Computed values

Ca1 K1 Rb1 Sb2 Sr1 in Pmm2, No. 25 | DD-r²SCANH+SOC | calculated energy band gap: 2.54 eV
orthorhombic indium orthovanadate | DFT (r2SCAN) | calculated energy band gap: 3.54 eV
BaSrLu2Se6 in Cm, on the lattice of BaSrSc2Se6 | hybrid DFT (HSE06) | calculated energy band gap: 2.71 eV
SrPd2P2 in P4/mmm | HSE03+SOC | calculated energy band gap: 0.00 eV [measured: SrPd2P2 (I4/mmm): band gap = 0 eV (a metal, no gap)]
Ni2 Si2 Ta1 in I4/mmm, No. 139 | DFT (r2SCAN) | calculated energy band gap: 0.00 eV
Ba1 F1 Sc1 Si1 in P4/nmm, No. 129, ε$_{biax}$ = +0.75% in the (100) plane | DFT (PBEsol) | calculated energy band gap: 0.47 eV
SnBr$_2$ (tin dibromide) in C2/m, No. 12, +1.5% axial strain in the [100] direction | DFT-LDA | calculated energy band gap: 1.66 eV [measured: unstrained SnBr2 (Pnma): band gap = 3.4 eV]
Y$_2$S$_3$ (diyttrium trisulfide) in Fddd, No. 70, fixed Sc$_2$S$_3$ cell | DD-r²SCANH | calculated energy band gap: 2.18 eV [measured: unstrained Y2S3 (monoclinic, P21/m): band gap = 2.58 eV]
K1 Rb3 S4 Tl4 in P3m1, No. 156 | BEEF-vdW | calculated energy band gap: 1.57 eV
Li1 Lu2 O6 Ru1 in P2$_1$/c, No. 14 | HISS | calculated energy band gap: 3.20 eV
Li1 Ta1 Ti2 in P4/mmm, No. 123, fixed Ti$_2$TaZn cell | hybrid DFT (HSE06) | calculated energy band gap: 0.00 eV
LiPF6 in Fm-3m | hybrid DFT (HSE06) | calculated energy band gap: 10.10 eV
Al1 Mn2 Pd9 in P-3m1, No. 164 | hybrid DFT (HSE06) | calculated energy band gap: 0.00 eV
Cu2 Hf1 S4 Zn1 in I-42m, No. 121, ε$_{biax}$ = +1.6% in the (001) plane | DFT (PBEsol) | calculated energy band gap: 1.17 eV
Al3 As1 P1 Sb1 in C222, No. 21, -2% axial strain in the [010] direction | B3PW91 | calculated energy band gap: 2.01 eV
Cl7 Rb1 Sc2 in Cmmm, No. 65, ε$_{biax}$ = -3% in the (001) plane | GW (G0W0@HSE06) | calculated energy band gap: 5.37 eV
Zn2Cu in P4/nmm, -2.4% biaxial strain in the (001) plane | DFT-LDA | calculated energy band gap: 0.00 eV
Ga1 N3 Sc2 in I4/mmm, No. 139 | DFT (r2SCAN) | calculated energy band gap: 0.85 eV
Ge$_3$N$_4$ (trigermanium tetranitride) in P31c, No. 159, +2.4% axial strain in the [11-20] direction | DFT (r2SCAN) | calculated energy band gap: 2.55 eV
Ba2 Bi3 P1 Zn4 in C222, No. 21, ε$_{biax}$ = -1.5% in the (001) plane | r²SCAN+SOC | calculated energy band gap: 0.00 eV
S3 Se3 Sn2 Ti1 in P3m1, No. 156, at a pressure of 1 GPa | N12-SX | calculated energy band gap: 0.97 eV
Bi1 Cd1 F8 Sb1 in Cm, No. 8 | TM | calculated energy band gap: 4.07 eV
half-Heusler TaRuSb, +2.4% axial strain in the [001] direction | DD-RSH-CAM | calculated energy band gap: 1.01 eV
Al2 As3 In2 N1 in Cm, No. 8 | hybrid DFT (HSE06) | calculated energy band gap: 0.00 eV